DFT results

At the PBEsol level, InAlW₂O₈ (P3̄m1) (remark: doubtful) shows a me* of 2.39 m_e.
At the SevenNet-0 (machine-learned potential) level, Ti3S (P6322) (remark: doubtful: it relaxed to a cell whose proportions differ from the given one's by over 8%) shows an average volume per atom of 16.8 Å^3/atom.
According to r2SCAN, In₄BP₂As₃ (R3m) has a DOS within ~0.2 eV of EF of 0.033 states/eV per atom.
At the HSE06 level, Mg₂CdHgTe₄ (I4̄) (biaxially strained by +3% in the (001) plane, cell otherwise fixed) shows an average nearest-neighbor distance of 2.865 Å, a min. Mg–1NN distance of 2.853 Å and a first-shell Mg bond distance (max.) of 2.855 Å.
At the PET-MAD-S 1.6 (machine-learned potential) level, Mo₂GaC MAX phase shows an average volume per atom of 13.3 Å^3/atom.
At the TM level, B1 tin carbide shows a DOS within ~0.2 eV of EF of 0.411 states/eV per atom and a ⟨vF⟩ of 6.466 10⁵ m/s.
At the MEAM (force field) level, Ti₂Pt₃ (Cmcm) shows an incompressibility of 224 GPa.
According to PBEsol, Pb3SeOI2 (Cm) has a calculated lowest direct band-gap energy E_dir of 1.319 eV.
At the r2SCAN level, Cd3Mg5S4Se4 (P3m1) shows an average volume per atom of 25.4 Å^3/atom.
According to PBEsol, Mg₃Cd₂BeSe₆ (P3m1) has an elastic stiffness c13 of 38.79 GPa, an elastic stiffness c33 of 92.56 GPa, an elastic stiffness c44 of 13.15 GPa, a νH of 0.370, a polycrystalline longitudinal elastic wave velocity vl of 4.094 km s⁻¹ and a polycrystalline transverse sound velocity of 1.859 km s⁻¹.
According to HSE06, CsHBr2 (I4/mcm) has an incompressibility of 9 GPa.
According to DD-r²SCANH, Cs₂LiRhF₆ (P3̄m1) (ε_[112̄0] = -2%, uniaxial) has a calculated lowest direct band-gap energy E_dir of 7.800 eV.
According to rev-vdW-DF2, Se (selenium) (C2/c) ((001) biaxial strain, ε = +0.5%) has a harmonic average of the effective mass of holes over crystal directions of 0.939 m_e, an energy relative to the unstrained structure of 0.088 meV per atom and a mean in-plane normal stress in the tension-positive convention of 0.153 GPa. Experiment gives unstrained Se (trigonal, P3121) a hole mass of 1.4 m_e (density-of-states).
At the PBEsol level, MoCo₃Si₂ (P4/mmm) shows a magnetic moment per atom of 0.23 μB per atom.
According to SevenNet-0+D3(BJ) (machine-learned potential), HgIn2Se4 (I-4) has an average volume per atom of 28.4 Å^3/atom. In the lab, HgIn2Se4 (I-4) shows a volume of 28.00 Å³/atom (diffraction).
At the PBEsol level, YCo₂Ge₂ (I4/mmm) shows a formation energy of -0.68 eV atom⁻¹.
At the PBEsol level, Mg₃NiO₄ (Cmmm) shows a formation energy of -2.22 eV atom⁻¹.
According to HSE06, PdIn (Pm3̄m) ((111) biaxial strain, ε = +3%) has a DOS within ~0.2 eV of EF of 0.263 states/eV per atom and a mean in-plane normal stress in the tension-positive convention of 5.693 GPa.
According to PBEsol, Ti₇Fe₄Co₂ (C2/m) (under 6 GPa) has an a-axis length of 8.418 Å, a lattice parameter b of 4.763 Å, a c of 8.681 Å, a mass per unit volume of 6.829 g/cc, an average nearest-neighbor distance of 2.431 Å and a min. Fe–1NN distance of 2.327 Å.
At the r2SCAN level, Ru₆CoCu (Pm3̄) shows an average volume per atom of 13.4 Å^3/atom.
At the vdW-DF3-opt2 level, IrRh₂Pt₁₂ (I4/m) (under 10 GPa) shows an average volume per atom of 14.5 Å^3/atom.
At the HSE06+D3(BJ) level, NbS2H (R3m) shows an elastic stiffness c13 of 12.36 GPa, an elastic stiffness c33 of 71.37 GPa, an elastic stiffness c44 of 23.60 GPa and a νH of 0.220.
According to BLYP, LaAu4Zn3 (P4/mmm) (remark: doubtful: it includes the strain energy of another functional's geometry) has a formation energy of -0.41 eV atom⁻¹.
According to WC, RbCu₄Bi₃ (P4/mmm) (remark: doubtful) has a DOS within ~0.2 eV of EF of 0.292 states/eV per atom.
At the PBEsol level, Ti₃Ru (Fm3̄m) shows an average volume per atom of 15.1 Å^3/atom.
At the r2SCAN level, Cr2Fe2PtNi3 (I4mm) (remark: doubtful: it relaxed to a cell whose proportions differ from the given one's by over 8%) shows a DOS within ~0.2 eV of EF of 0.805 states/eV per atom, an electron spin polarization in an energy window around EF of -1.77 %, a Hill shear modulus of 88.78 GPa, a Hill-averaged Young's modulus of 228.6 GPa, an elastic stiffness c11 of 238.7 GPa and an elastic stiffness c12 of 124.5 GPa.
At the MACE-MPA-0 (machine-learned potential) level, Mg₂La₃In (Cmmm) shows a Hill shear modulus of 20.79 GPa, a Hill-averaged Young's modulus of 53.46 GPa, a νH of 0.286, a polycrystalline longitudinal elastic wave velocity vl of 3.656 km s⁻¹, a polycrystalline transverse sound velocity of 2.002 km s⁻¹ and a θD from elastic constants of 211.7 K.
According to rVV10, C₁₀H₁₀Cl₂HgN₆O₂ (P1̄) (under 1.5 GPa) (remark: doubtful) has a harmonic average of the effective mass of holes over crystal directions of 1.635 m_e.
At the PET-OMAD-S (machine-learned potential) level, Ag₂ZnSiO₄ (Pc) shows an average volume per atom of 12.8 Å^3/atom. Experimentally, it has a volume of 12.98 Å³/atom (diffraction).
At the vdW-DF-cx level, CdP2 (Pna21) shows a calculated energy gap of 1.44 eV. Experimentally, CdP2 (P43212) has a band gap of 2.02 eV (single crystal, 293 K).
According to HISS, Y4OTe5 (C2/m) (remark: doubtful: it relaxed to a cell whose proportions differ from the given one's by over 8%) has a me* of 0.68 m_e.
According to OFR2, Ti5C4N (Immm) (+0.75% biaxial strain in the (010) plane) has a DOS within ~0.2 eV of EF of 0.198 states/eV per atom.